Simulation summary

rhombohedral cadmium chloride CdCl₂ [R-3m], +3% biaxial strain parallel to (0001), zero out-of-plane strain by PBE+D3 -> calculated smallest direct gap 3.317 eV [observed: unstrained CdCl2 (R-3m): band gap 6.4 eV (single crystal, near-normal-incidence reflectance)]
trigonal ZrMoCS [P3m1], P3m1 atomic arrangement with 50% mixed pairs by PET-MAD-S 1.6 (machine-learned potential) -> formation energy -0.92 eV/atom
zinc-blende ZnS [F-43m] by LDA -> volume 19.0 Å³/atom [observed: volume 19.78 Å³/atom (diffraction)]
hexagonal Y₂SSe₂ [P-6m2] by PET-OMat-S (machine-learned potential) -> volume 30.1 Å³/atom
sphalerite ZnSe by PBEsol -> density 5.370 g/cm³, mean distance to the nearest neighbour 2.438 Å, lattice constant a 5.631 Å, mean distance from the Zn site to its 4 nearest neighbours 2.438 Å [observed: density 5.266 g/cm³ (cubic, 300 K), a = 5.669 Å (cubic)]
rhombohedral GeSb₂S₄ [R-3m] by optB86b-vdW (remark: doubtful: it includes the strain energy of another functional's geometry) -> energy relative to the R3m structure 181.4 meV/atom
Sc4AlN5 [I4/m] by PBEsol -> lattice constant a 6.939 Å, lattice constant c 4.423 Å, density 4.318 g/cm³, mean distance to the nearest neighbour 2.154 Å
Hg2MgS2Se [I-4m2] by PBEsol (remark: without LO-TO splitting) -> highest zone-center phonon 341 cm-1
hexagonal ordered Sn₀.₅Si₀.₅C [P-6m2] by HSE06 -> calculated smallest direct gap 1.379 eV
orthorhombic iron carbide Fe₃C [Pnma] by PBEsol -> volume 9.1 Å³/atom [observed: volume 9.69 Å³/atom (260 K, diffraction)]
monoclinic ordered AlP₀.₂₅As₀.₇₅ [Cm], Cm atomic arrangement with 46% mixed pairs by LDA -> formation energy -0.53 eV/atom
Zn5S4Se [R3m], -2% uniaxial strain along [0001] by PBEsol -> volume 19.7 Å³/atom